Task: estimate the MS-PBEl result for Fe2MnPd (Fm-3m) (at 5 GPa).
Answer: net magnetic moment μ 2.4 μB per atom

Task: estimate the N12 result for Fe3CoNi4 (P4/mmm) (lattice fixed to that of Fe3CoPt4).
Answer: net magnetic moment μ 1.5 μB per atom

Q: What does PBEsol give for CaCrRh2 (P4/mmm)?
A: The net magnetic moment μ is 0.5 μB per atom.

Task: estimate the PBEsol result for TlNiInF6 (P312).
Answer: net magnetic moment μ 0.2 μB per atom

Q: What does LDA+U give for V3SnO8 (P2)?
A: The net magnetic moment μ is 0.2 μB per atom.

Task: estimate the M06-SX result for Ag2CrS2F (P-3m1) (parallel spin configuration).
Answer: net magnetic moment μ 0.5 μB per atom

Task: estimate the PBEsol result for Mn4AuC2As (P-6m2).
Answer: net magnetic moment μ 1.0 μB per atom

Q: What does PBEsol give for BaAg2IrF8 (P2/m) (+1.5% equibiaxial strain in (100))?
A: The net magnetic moment μ is 0.1 μB per atom.

Task: estimate the HISS result for NpAlGa (P3m1).
Answer: net magnetic moment μ 1.4 μB per atom

Task: estimate the PBEsol result for Cr3NbHf2N6 (P3m1) (at 2.5 GPa).
Answer: net magnetic moment μ 0.6 μB per atom

Q: What does r2SCAN give for Co7Pb (I4/mmm)?
A: The net magnetic moment μ is 1.6 μB per atom.

Task: estimate the r2SCAN result for TlPVO4 (C2/c).
Answer: net magnetic moment μ 0.0 μB per atom

Q: What does r2SCAN give for WFe2Ni (P4/mmm)?
A: The net magnetic moment μ is 0.5 μB per atom.

Q: What does r2SCAN give for Hf3CrN4 (R-3m)?
A: The net magnetic moment μ is 0.2 μB per atom.

Q: What does r2SCAN give for CsCo2Se2 (I4/mmm)?
A: The net magnetic moment μ is 1.0 μB per atom.

Q: What does PBEsol give for Fe2PdAl2B2 (Cmmm) (-2.4% (001) biaxial strain, out-of-plane dimension fixed)?
A: The net magnetic moment μ is 0.3 μB per atom.

Q: What does BEEF-vdW give for Ir3Co5 (Pmm2)?
A: The net magnetic moment μ is 0.9 μB per atom.

Q: What does r2SCAN give for CaCo5 (P6/mmm) (under +3.6% shear between [11-20] and [1-100]) (remark: doubtful: the cells may be in different spin or electronic states, so their differences needn't come from the stated change)?
A: The net magnetic moment μ is 1.4 μB per atom.

In the lab, CuFeO2 (delafossite, rhombohedral, R-3m) shows a saturation moment per atom of 1.25 μB (powder, in a saturating field, 8 K, pulsed-field magnetization).
Q: What does PBEsol+SOC give for cuprous ferrite (P6_3/mmc) (parallel spin configuration)?
A: The net magnetic moment μ is 0.3 μB per atom.

Q: What does SCAN0 give for RbCrSe2 (R-3m) (moments aligned ↑↑↓↓)?
A: The net magnetic moment μ is 0.0 μB per atom.

Q: What does AM05 give for NpS2 (P4/nmm)?
A: The net magnetic moment μ is 1.2 μB per atom.

Task: estimate the optB88-vdW result for Co4AgPd (P4/mmm).
Answer: net magnetic moment μ 1.2 μB per atom

Q: What does r2SCAN give for manganese silicon telluride (P-31c) (remark: not the ground state)?
A: The net magnetic moment μ is 1.3 μB per atom.

Q: What does LDA give for TiFeIrZn (F-43m) (spins tetrahedral)?
A: The net magnetic moment μ is 0.0 μB per atom.